HSE06 predicts that ZnHgSeTe (11-20) [R3m, rhombohedral] (6.6 Å thin film) has a computed energy band gap of 1.9 eV. revPBE predicts that epsilon-InAu3 (100) (9.4 Å thin film) has a computed energy band gap of 0.0 eV. GGA-PBE predicts that a thin (11-20)-oriented layer of BiMg (≈9 Å thick, Mg → Zn substitution at the outermost Mg sites) has a computed energy band gap of 0.0 eV. Measurements on InTe (P63/mmc) find a band gap of 1.8 eV (film, 2 layers, scanning tunnelling spectroscopy). PBE+D3(BJ) gives an atomically thin sheet of InTe [P-6m2, hexagonal] (2-layer stack) a computed energy band gap of 1.0 eV. LDA gives ordered CoGe0.25Si0.75 [Amm2, orthorhombic] a computed energy band gap of 0.0 eV. As measured, AlGaO3 (alloy, R-3c) has a band gap of 6.45 eV (film, XPS energy-loss onset). GGA-PBEsol predicts that AlGaO3 (0001) [R-3, rhombohedral] (13.4 Å thin film) has a computed energy band gap of 3.5 eV. HSE06@PBE predicts that ZnMgSSe [P3m1, trigonal] has a computed energy band gap of 2.6 eV. When HgS (F-43m) is measured, the optical gap is 0.54 eV (film, absorption edge from transmission and reflection). HSE06 gives beta-HgS (110) (10.4 Å thin film) a computed energy band gap of 1.3 eV. HSE06@PBE predicts that SnGe2N4 (010) [P21/m, monoclinic] (8.0 Å thin film) has a computed energy band gap of 1.3 eV. GGA-PBE gives NaKSe [F-43m, cubic] a computed energy band gap of 2.0 eV. vdW-DF-cx gives TaTi [Cmmm, orthorhombic] a computed energy band gap of 0.0 eV. Experiment gives bulk PdBi2 (C2/m) a band gap of 0 eV (a metal, no gap). GGA-PBEsol gives monoclinic PdBi2 (001) (11.2 Å thin film) a computed energy band gap of 0.0 eV.